Calculated properties

We ran HSEsol on the (110) TlCuSe2 surface in #122 (4.1 Å thick) and found that its electron affinity (EA) is 4.53 eV. We ran HSE06@PBE on the (001) TaAgS3 surface in #62 (6.1 Å thick) and found that its electron affinity (EA) is 4.66 eV. We ran HSE06 on the (110) Si surface (5.8 Å film with H-terminated surfaces) and found that its electron affinity (EA) is 3.10 eV. When the (11-20) surface of wurtzite BP in P63mc (7.9 Å film) is calculated with HSEsol, the electron affinity (EA) is 4.34 eV. We ran r2SCAN on the (11-20) surface of Pb3C2Ge in P3m1 (4.0 Å film) and found that its electron affinity (EA) is 4.18 eV. When the (11-20) surface of MgHgSeTe in R3m (8.9 Å film) is calculated with PBE, the electron affinity (EA) is 3.97 eV. We ran rev-vdW-DF2 on a sheet of ordered In0.5Ga0.5Se in #156 (1L) (remark: doubtful) and found that its electron affinity (EA) is 4.75 eV. We ran LDA on the (100) surface of SnGe in Pmna (4.3 Å film, hydrogen-capped) and found that its electron affinity (EA) is 3.65 eV. We ran optB88-vdW on a sheet of Sc2SeTe2 in #166 (1L) and found that its electron affinity (EA) is 5.05 eV. When the (11-20) In2SrP2 surface in #194 (8.2 Å thick) is calculated with PBEsol, the electron affinity (EA) is 3.31 eV. We ran HSE06 on a sheet of WTe2 and found that its electron affinity (EA) is 3.30 eV. When a sheet of Ga6Te3Se2S is calculated with PBEsol (remark: doubtful), the electron affinity (EA) is 4.25 eV. When the (001) ordered Ge0.25Si0.75 surface in #10 (6.7 Å film with H-terminated surfaces) is calculated with PBEsol, the electron affinity (EA) is 3.62 eV. When the (110) surface of β-Zn2V2O7 in C2/m (15.1 Å film) is calculated with r2SCAN, the electron affinity (EA) is 5.20 eV. As measured, CuI (F-43m) has an electron affinity of 3 eV. We ran PBE+D3(BJ) on a sheet of CuI in #156 (1L) and found that its electron affinity (EA) is 2.62 eV. When the (11-20) surface of Mg2CdZnO4 in P3m1 (5.0 Å film) is calculated with PBE, the electron affinity (EA) is 3.86 eV. We ran HSE06@PBE on the (010) ZrCaS3 surface in #62 (3.7 Å thick) and found that its electron affinity (EA) is 3.44 eV. When a sheet of Bi2Sb2SeTe5 in Cm (2 layers) is calculated with PBE+D3(BJ) (remark: doubtful), the electron affinity (EA) is 4.54 eV. We ran PBE on the (11-20) Pb3SSeTe surface in #156 (8.6 Å thick) and found that its electron affinity (EA) is 3.59 eV. When a sheet of ZrSnN2Cl2 in C2/m (1 layer) is calculated with PBE, the electron affinity (EA) is 5.65 eV. We ran r2SCAN on a (110) film of CdO (thickness ≈ 9 Å) and found that its electron affinity (EA) is 5.13 eV. We ran PBE+D3 on a sheet of BiSbTe3 in #10 (1L) and found that its electron affinity (EA) is 4.25 eV. We ran PBE on the (010) surface of BiNbO4 in P2/c (5.7 Å film) and found that its electron affinity (EA) is 4.28 eV. Experimentally, TiO2 (phase not stated) has an electron affinity of 4.2 eV (approximate, solar cell photoanode). We ran rev-vdW-DF2 on the (100) facet of TiO2(B) (11.8 Å thick) and found that its electron affinity (EA) is 4.99 eV. When a sheet of ordered Hf0.8Zr0.2S2 is calculated with PBE, the electron affinity (EA) is 5.09 eV. We ran HSE06@PBE on the (100) SnSi5 surface in #119 (7.9 Å film with H-terminated surfaces) and found that its electron affinity (EA) is 3.33 eV. When the (11-20) In3PSb2 surface in #156 (4.5 Å thick) is calculated with PBE, the electron affinity (EA) is 3.71 eV. When the (11-20) ordered Cd0.5Hg0.5Se0.5Te0.5 surface in #160 (8.9 Å thick) is calculated with HSE06, the electron affinity (EA) is 4.20 eV. When the (100) Al2GaP3 surface in #44 (3.9 Å thick) is calculated with WC, the electron affinity (EA) is 3.81 eV. When a sheet of AlCl3 is calculated with BLYP, the electron affinity (EA) is 2.51 eV. We ran PBE+D3 on a sheet of BiSbSeTe2 in #12 (number of layers: 2) and found that its electron affinity (EA) is 4.62 eV. Measurements on BiSI (Pnma) find an electron affinity of 4.3 eV (film, nanostructure, UPS ionisation energy minus optical gap). When the (010) facet of demicheleite-(I) (BiSI) (4.2 Å thick) is calculated with PBE0@PBE, the electron affinity (EA) is 3.54 eV.